formula	space group	system	theory	result	experiment
ZrSnSSe3	P3m1, #156	under biaxial strain of -1.2% in the (0001) plane	r²SCAN+rVV10	directional harmonic mean hole mass ⟨1/mh*⟩⁻¹ 0.511 mₑ; E_strain 3.301 meV per atom; avg. in-plane stress (+ = tension) -1.789 GPa	-
MnCuTe2	P-3m1, #164	-	LDA	net magnetization 0.9 μB per atom	-
ZrMoN2	P-3m1	-1% uniaxial strain along [0001]	PBEsol	volume per atom 11 Å3/atom	-
hexagonal cadmium(II) telluride	-	-	SevenNet-0 (machine-learned potential)	volume per atom 36 Å3/atom	CdTe (F-43m): volume 34.01 Å³/atom (diffraction)